Simulation summary

- BaIrPtO6 [P312], (11-20) surface, 10.6 Å film: HSE valence band maximum below the vacuum level 6.2 eV
- Tl3OAt [P63/mmc], neutral At interstitial, 30-atom cell: r²SCAN maximum atomic displacement in the host lattice 0.742 Å
- Mn2Fe3 [C2/m]: GGA-PBEsol a-axis lattice constant 4.219 Å, b lattice parameter 2.437 Å, length of lattice vector c 10.06 Å, ρ_calc 8.995 g/cm³, average distance from each atom to its closest neighbor 2.431 Å, Fe–neighbour distance averaged over the 12 closest atoms 2.436 Å
- ZnSc2O4 [Fd-3m], substitutional Cu on the Zn site, 1 of 4 replaced: HSE computed electronic gap between occupied and empty levels 2.642 eV, net magnetic moment of the simulation cell (spin only) 1 μB, maximum site-projected spin moment 0.829 μB
- fergusonite NbLaO4, substitutional Al on the Nb site, 1 of 4 replaced: r2SCAN+D3(BJ) computed largest gap near EF 3.441 eV, computed electronic gap between occupied and empty levels 0.575 eV [experiment: NbLaO4 (C2/c): optical gap 4.35 eV (from a fit that allows for excitons, at an unstated temperature, by diffuse reflectance, on a powder)]
- (100) Co2IrHf2 surface [P4/mbm], 9.9-Å-thick slab: PBEsol+SOC (remark: doubtful: it includes the strain energy of another functional's geometry) surface energy γ 2.8 J/m²
- PdKCsH6 [F-43m]: WC Debye temperature derived from elastic moduli 172.1 K
- (101) Ir3Hf2Mg surface [P4/mmm], 9.0-Å-thick slab: mBEEF (remark: doubtful: it includes the strain energy of another functional's geometry) surface energy γ 2.4 J/m²
- Ni2YCaAs2 [P-3m1], substitutional Sb on the As site, Sb doping level: 5.56%: HSE average DOS within approximately ±0.4 eV of the Fermi level 0.242 states/eV per atom
- SiSe2 [P-4m2], 2D sheet, 2 ML: HSE06+D3 cleavage energy 0.2 J/m²
- (110) CuY2Te surface [Cmcm], 7.9-Å-thick slab: TASK electron work function 2.2 eV
- MoZn3N4 [Pmn21], substitutional Si on the N site (site 2 of 3), 1 of 16 replaced: r²SCAN computed electronic gap between occupied and empty levels 0.247 eV
- Ni5Pt [P4/mmm]: mBEEF average DOS within approximately ±0.2 eV of the Fermi level 1.135 states/eV per atom, spin polarization P close to the Fermi level -71.84 %, maximum site-projected spin moment 0.812 μB
- Ni4Pd4Rh [I4/mmm]: MACE-MPA-0 (machine-learned potential) second-order elastic constant C44 109.2 GPa, VRH Poisson's ratio 0.324, speed of sound (longitudinal, polycrystalline) 5.170 km s⁻¹, speed of sound (shear waves, polycrystal) 2.636 km s⁻¹, Debye temperature derived from elastic moduli 370.0 K
- WSi3O8 [Immm]: r²SCAN ρ_calc 6.282 g/cm³, average distance from each atom to its closest neighbor 1.799 Å, a-axis lattice constant 5.714 Å, b lattice parameter 5.948 Å, length of lattice vector c 6.160 Å, Si–neighbour distance averaged over the 6 closest atoms 1.814 Å
- AlAu2La2 [P4/mbm]: HSE (remark: doubtful: it includes the strain energy of another functional's geometry) ΔEf -0.7 eV atom⁻¹